Calculated properties

Compound, Space group, Theory, r2SCAN volume at 300 K including vibrational effects [Å3/atom], experiment
Pr2Zr2O7, "Fd-3m, #227", "r2SCAN, at 300 K with vibrations", 14.36, -
La3Ni2B2N3, "I4/mmm, #139", "r2SCAN, at 300 K with vibrations", 14.23, volume = 14.30 Å³/atom (diffraction)
FePO4-II, -, "r2SCAN, at 300 K with vibrations", 10.95, "FePO4 (P3121): volume = 13.62 Å³/atom (173 K, diffraction)"
ScGe3, "Cmcm, #63", "r2SCAN, at 300 K with vibrations", 18.74, -
orthorhombic perovskite BiInO3, "Pna21, #33", "r2SCAN, at 300 K with vibrations", 14.30, volume = 13.99 Å³/atom (diffraction)
NaCaYCdF8, "I-4m2, #119", "r2SCAN, at 300 K with vibrations", 13.44, -
Sr4PtO6, "R-3c, #167", "r2SCAN, at 300 K with vibrations", 15.06, volume = 14.81 Å³/atom (diffraction)
ScAlO3 perovskite, -, "r2SCAN, at 300 K with vibrations", 9.40, volume = 9.30 Å³/atom (diffraction)
hexagonal Laves phase FeBe2, -, "r2SCAN, at 300 K with vibrations", 8.77, volume = 8.84 Å³/atom (diffraction)
ZrSiS, P4/nmm, "r2SCAN, at 300 K with vibrations", 17.27, volume = 16.95 Å³/atom (diffraction)
TiMn2Al5, "I4/mmm, #139", "r2SCAN, at 300 K with vibrations", 14.74, -
Lu2MgS4, "Fd-3m, #227", "r2SCAN+rVV10, at 300 K with vibrations", 23.36, volume = 23.44 Å³/atom (diffraction)
Y2MoO6, "P212121, #19", "r2SCAN, at 300 K with vibrations", 13.02, Y2MoO6 (C2/c): volume = 12.70 Å³/atom (diffraction)
LaFe4Al8, I4/mmm, "r2SCAN, at 300 K with vibrations", 15.48, -
Mn2CrO4, "C2/c, #15", "r2SCAN, at 300 K with vibrations", 10.90, -
SrLaMgRuO6, Pc, "r2SCAN, at 300 K with vibrations", 12.39, -
MgZr3O, "Cmcm, #63", "r2SCAN, at 300 K with vibrations", 18.68, -
ZnCo2O4, Fd-3m, "r2SCAN, at 300 K with vibrations", 9.44, -
rock-salt YS, -, "r2SCAN+rVV10, at 300 K with vibrations", 21.14, volume = 20.65 Å³/atom (diffraction)
ZnBe2Te3, "Cc, #9", "r2SCAN, at 300 K with vibrations", 24.77, -
Sr5La5CuNi4O20, P1, "r2SCAN, at 300 K with vibrations", 13.14, -
Bi4As3Se, Pm, "r2SCAN+rVV10, at 300 K with vibrations", 28.10, -
Hf4BN3, "Pm-3m, #221", "r2SCAN, at 300 K with vibrations", 12.21, -
LiNbO3-type ZnSnO3, R3c, "r2SCAN, at 300 K with vibrations", 11.36, -